Calculations on Rb$_2$TlTiCl$_6$ in Pmmn with r2SCAN+U+rVV10 yield a net spin moment of 0.10 Bohr magnetons per atom.
Calculations on HfAlSi in Cmcm with r2SCAN yield an interband ε$_2$ at 0.5 eV of 32, an interband ε$_2$ at 0.75 eV of 25, an interband ε$_2$ at 1 eV of 18, an interband ε$_2$ at 1.25 eV of 18, an interband ε$_2$ at 1.5 eV of 18 and an interband ε$_2$ at 2 eV of 18.
With r2SCAN, we obtain for Mg14GaBi in P-6m2 a plasma energy of 4.62 eV, an rms band velocity at the Fermi level of 7.45 ×10⁵ m/s, a resistivity–mean free path product (ρλ) of 18.1 ×10⁻¹⁶ Ω m², a lowest plasma frequency ω$_p$ of 4.49 eV, a Drude plasma energy (maximum over directions) of 4.87 eV and a ρλ product along the best axis of 16.9 ×10⁻¹⁶ Ω m².
With r2SCAN, we obtain for YCu$_5$Zn$_7$ in Imm2 an interband ε$_2$ at 3 eV of 8.9 and an interband ε$_2$ at 5 eV of 6.8.
Calculations on CsPuSnSe3 in P21/m with r2SCAN+rVV10 yield a local magnetic moment on Pu of 4.80 μ_B.
Calculations on BaCa$_2$Ga$_2$ in C2/m with r2SCAN (remark: metallic, and in good metals electrons carry most of the heat) yield a Pugh ratio (K/G) of 1.72, a compressional wave velocity of 3.71 km s⁻¹, a transverse elastic wave velocity v$_t$ of 2.12 km s⁻¹, an average speed of sound of 2.36 km s⁻¹, a Debye temperature of 216 K and a κ$_L$,min of 0.42 W/(m K).
Calculations on Pb$_4$PuTe$_5$ in I4/mmm with r2SCAN+rVV10 yield a N(E$_F$) including spin-orbit coupling of 0.72 per eV per atom.
Calculations on Ba2Y2O5 in C2/m with r2SCAN yield a ⟨q$_{Bader}$⟩(Ba) of 1.49 e, a ⟨q$_{Bader}$⟩(Y) of 2.18 e and a ⟨q$_{Bader}$⟩(O) of -1.47 e.
With r2SCAN, we obtain for Sr$_2$GdRuO$_6$ in I4/m an occupation n_5d per Gd atom of 1.4, a band center ε_5d − E$_{VBM}$ of occupied Gd states of -3.18 eV, an occupation n_4f per Gd atom of 7.1, a band center ε_4f − E$_{VBM}$ of occupied Gd states of -2.40 eV, an occupation n_4d per Ru atom of 5.5 and a band center ε_4d − E$_{VBM}$ of occupied Ru states of -4.24 eV.
Measurements on Ba2ScSbO6 (Fm-3m) find a band gap of 4.2 eV (powder, diffuse reflectance). With HSE06, we obtain for Ba2ScSbO6 in Fm-3m a calculated minimum direct band gap of 5.40 eV, a calculated energy gap including spin-orbit interaction of 5.34 eV and a calculated SOC-corrected minimum direct gap of 5.40 eV.
Calculations on Sr8MgMn6O20 in P1 with r2SCAN+U yield an effective hole mass parallel to a of 28 m_e.
Calculations on CsNaGe2Cl6 in C2/c with r2SCAN+rVV10 yield a calculated energy band gap of 3.98 eV.